Compound  Symmetry  System  experimental value  Method  Remark  Result
ordered Si0.5Ge0.5  I-4m2  superlattice with 3/3 periodicity  -  DFT-PBEsol  -  volume 21.5 Å³/atom
Cd2MgZnTe4 (cadmium magnesium zinc telluride)  I-4  superlattice with 1/1 periodicity  -  PET-OMat-S (machine-learned potential)  -  bulk modulus 36 GPa
GeSiTiZr  Pm  -  -  PET-MAD-S 1.6 (machine-learned potential)  -  energy of formation -0.81 eV/atom
hexagonal FeTe  P63/mmc  -  volume = 17.67 Å³/atom (diffraction)  DFT-PBEsol  -  volume 17.3 Å³/atom
TaAsP  P2/m  1 + 1 superlattice  -  DFT-HSE06  doubtful: the step to a band edge, which was taken from another method's bands, may not hold here  calculated band gap 0.00 eV
GaInO3  Cm  -  -  DFT-PBEsol  -  hole mass (harmonic mean over directions) 1.880 m_e
WSe2  -  sheet, two layers, parallel, Se over Se  -  revPBE  -  calculated band gap 1.51 eV
PtNiSi  F-43m  -  -  WC  -  volume 13.8 Å³/atom
Al2AsB2N2P  P3m1  superlattice with 3/3 periodicity  -  DFT-PBEsol  doubtful: the gap is so narrow that the bands may be inverted  hole mass (harmonic mean over directions) 0.323 m_e
YTaO4 (yttrium tantalum oxide)  I-4m2  -  YTaO4 (P2/c): volume = 12.22 Å³/atom (diffraction)  DFT-PBE  -  volume 15.0 Å³/atom
ScNbRuFe  P4mm  -  -  DFT-PBE  -  density of states within about 0.4 eV of the Fermi level 0.497 states/eV per atom; spin polarisation near the Fermi level 20.39 %
ZnCdHg2S4  Pm  1 + 1 superlattice  -  DFT-PBEsol  -  mean distance from Cd to its 4 nearest neighbours 2.516 Å; mean distance from Zn to its 4 nearest neighbours 2.358 Å